First-principles data

orthorhombic In<sub>2</sub>GaAlN<sub>4</sub> (space group Aem2) by PBE → atomic volume 13 Å3/atom
B2 CsBr by LAK → atomic volume 40 Å3/atom
orthorhombic BaSrZr<sub>2</sub>O<sub>6</sub> (space group Amm2), biaxially strained by -0.5% in the (001) plane by PBEsol → atomic volume 14 Å3/atom
rhombohedral MnCo (space group R-3m), -1% [11-20] uniaxial strain by PBE → atomic volume 10 Å3/atom
double perovskite LiLa<sub>2</sub>RuO<sub>6</sub>, +1.5% [010] uniaxial strain by MACE-MPA-0 (machine-learned potential) (remark: not the ground state) → atomic volume 13 Å3/atom; vs experimental value: unstrained LiLa2RuO6 (P21/c): volume 12.20 Å³/atom (diffraction)
WC-type NbN by r2SCAN → atomic volume 11 Å3/atom; vs experimental value: volume 10.44 Å³/atom (diffraction)
tetragonal Zr<sub>2</sub>Nb<sub>3</sub>C<sub>2</sub>N<sub>3</sub> (space group I4mm), biaxially strained by -3% in the (100) plane by PET-MAD-S 1.6 (machine-learned potential) → atomic volume 11 Å3/atom
monoclinic InGa<sub>4</sub>AlAs<sub>6</sub> (space group Cm) by GFN1-xTB (tight binding) → atomic volume 24 Å3/atom